rock-salt InN, niobium-for-indium substitution (Nb_In), site fraction 1/16 by PBEsol+DMFT → largest lasting moment of a d shell in the paramagnet 0.920 μB, largest instantaneous moment of a d shell 1.689 μB
Zr8In2C3N3 in P-3m1, neutral indium vacancy defect (v_In), 48-atom simulation cell by MS-PBEl → density of states within about 0.4 eV of the Fermi level 0.336 states/eV per atom
MgScZr, (100) film, about 8 Å thick, with Cd for the outermost Mg by DFT-LDA → work function 3.01 eV
intermetallic La4Ag3Sn(100) surface in I4/mmm, 13.5 Å thick film by DFT (r2SCAN) → density of states within about 0.2 eV of the Fermi level 1.014 states/eV per atom
GeSi5 in P-6m2, neutral silicon vacancy defect (v_Si) (site 2 of 5), in the germanium-rich limit, using a cell of 48 atoms by PET-MAD-S 1.6 (machine-learned potential) → formation energy 3.18 eV
AgCuAl2Se4 in I-42m, (100) surface, 11.2 Å film by hybrid DFT (HSE06) → theoretical band gap 1.45 eV
Nb3Te2 in I4/mmm by r²SCAN+rVV10 → density of states within about 0.2 eV of the Fermi level 0.467 states/eV per atom
CdSnPAs in P1, neutral phosphorus vacancy defect (v_P), 32-atom simulation cell by hybrid DFT (HSE06) (remark: doubtful: a hybrid seldom loses a moment, so this one has probably kept a false state from its start) → theoretical widest gap near the Fermi level 0.363 eV, theoretical gap between filled and empty levels 0.000 eV, net spin moment of the cell 0.000 μB, largest spin moment on one atom 0.000 μB
Pb7S5SeTe in Cm, neutral Se-on-S antisite (site 3 of 5), 42-atom cell, from the pure elements by DFT (r2SCAN) → formation energy 0.03 eV
Sc5SiS5 in C2/m by DFT (r2SCAN) → formation energy -1.98 eV/atom
europium cobalt ruthenium silicide (Eu2CoRu3Si4) in C222 by DFT (PBEsol) → density of states within about 0.4 eV of the Fermi level 1.690 states/eV per atom, spin polarisation near the Fermi level 70.34 %, shear modulus (Hill average) 76.96 GPa, Young's modulus (Hill average) 192.3 GPa, highest zone-centre vibration of the computed cell 412.6 cm⁻¹, largest spin moment on one atom 6.629 μB
intermetallic Y5Sn3(101) surface in I4/mcm, 10.8 Å thick film by DFT-LDA (remark: doubtful: it includes the strain energy of another functional's geometry) → surface energy 1.13 J/m2
intermetallic Zr2RuZn in P4/mmm by DFT (r2SCAN) → lattice constant a 3.274 Å, lattice constant c 6.666 Å, density 8.111 g/cm³, mean distance to the nearest neighbour 2.840 Å, shortest distance between two atoms 2.827 Å
BiSb3Te6 in Imm2, (100) surface, 6.5 Å film by HISS → theoretical band gap 0.00 eV; vs lab value: bulk BiSb3Te6 (alloy, R-3m): band gap 0.17 eV (FTIR absorption edge)
In4Al3As6Sb in Cm, lead-for-indium substitution (Pb_In) (site 1 of 4), site fraction 1/12 by DFT (PBEsol) → substitution energy 1.25 eV
Cu in Fm-3m, Ga substituting for Cu, 1 in 27 by WC → density of states within about 0.4 eV of the Fermi level 0.271 states/eV per atom